Formula; Symmetry; System; Theory; Result; experimental value
CaPb₂O₅; C2/c, no. 15; -; r²SCAN+rVV10; volume per atom 15.1 Å3/atom; -
Mg2Si; Pnma; -; r²SCAN; formation energy per atom -0.12 eV per atom; Mg2Si (cubic, Fm-3m): formation enthalpy -63.59 kJ/mol
NaInSe₂; R-3m, no. 166; -; HSE06; calculated bandgap 1.84 eV; -
TiSe₃; P2₁/m, no. 11; -; r²SCAN+rVV10; total magnetic moment per atom 0.00 μB per atom; -
Ag Σ5(310) with B and C; -; -; PBE; "excess energy per unit grain boundary area -1.19 J/m²; work of separation W_sep 1.22 J/m²; segregation energy of the least favorably bound solute -2.18 eV; grain boundary expansion 0.690 Å"; -
Pd₆Si₂P; P-6, no. 174; -; BEEF-vdW; formation energy per atom -0.57 eV per atom; -
BaYSi₄N₇; P6₃mc, no. 186; -; r²SCAN; volume per atom 12.1 Å3/atom; volume 11.84 Å³/atom (diffraction)
Zr2Cu4As5; I4/mmm; (116) surface; RPBE; "energy of hydrogen adsorption with the revised Perdew–Burke–Ernzerhof (RPBE) functional -0.38 eV; ΔE_ads(CH₃) at the RPBE level 0.59 eV; DFT-RPBE adsorption energy of atomic hydrogen minus that of CH₃ -0.97 eV"; -